Calculated properties

crystal  space group  case  measured  method  remark  result
La2Mn3AuSi4  P-4m2, tetragonal  +1.5% (001) biaxial strain  -  DFT (LDA)  -  spin polarisation of the electronic states near the Fermi level -16.72 %; avg. in-plane stress (+ = tension) 1.907 GPa
InGaS2  P63mc, hexagonal  -  -  r2SCAN+rVV10  -  calculated band gap 1.4 eV
GaAl4P5  Imm2, orthorhombic  -  -  DFT (PBEsol)  -  mean atomic volume 20 Å³ per atom
SnGe2Se3  P4/mmm  -  -  hybrid DFT (HSE06)  doubtful: the step to a band edge, which was taken from another method's bands, may not hold here  calculated band gap 0.0 eV
GaB5P3As3  P3m1, trigonal  -  -  DFT (PBEsol)  -  elastic-constant Debye temperature T_D 619.6 K
Sc2AlGaO6  Cm, monoclinic  (010) in-plane biaxial strain of +2.4%, no out-of-plane cell relaxation  -  DFT (PBE)  doubtful  directionally averaged hole effective mass (harmonic mean) 3.105 m_0
TlBiTe2  R-3m, rhombohedral  -  -  PBE0@PBE  -  calculated minimum vertical band gap 1.201 eV
hexagonal K3Sb  -  4.5 GPa  K3Sb (hexagonal, Na3As type, P63/mmc): band gap = 1.1 eV (n-type)  hybrid DFT (HSE06)  -  calculated minimum vertical band gap 1.445 eV
In2GaAlO6  Cm, monoclinic  +1% (001) biaxial strain  -  DFT (r2SCAN)  -  average electron effective mass 0.25 m_0
Li6NAs  P-6m2, hexagonal  -  -  PET-OMat-S (machine-learned potential)  without LO-TO splitting  maximum zone-center phonon frequency (no LO-TO splitting) 587 cm^-1
TiCo2Al  P4/mmm, tetragonal  -  TiCo2Al (Fm-3m): formation enthalpy = -220 kJ/mol (powder, 298 K, high-temperature direct synthesis calorimetry)  RPBE  -  formation energy per atom -0.5 eV atom⁻¹
Mo4Re2Fe7  R-3m, rhombohedral  -  -  DFT (PBE)  -  formation energy per atom 0.0 eV atom⁻¹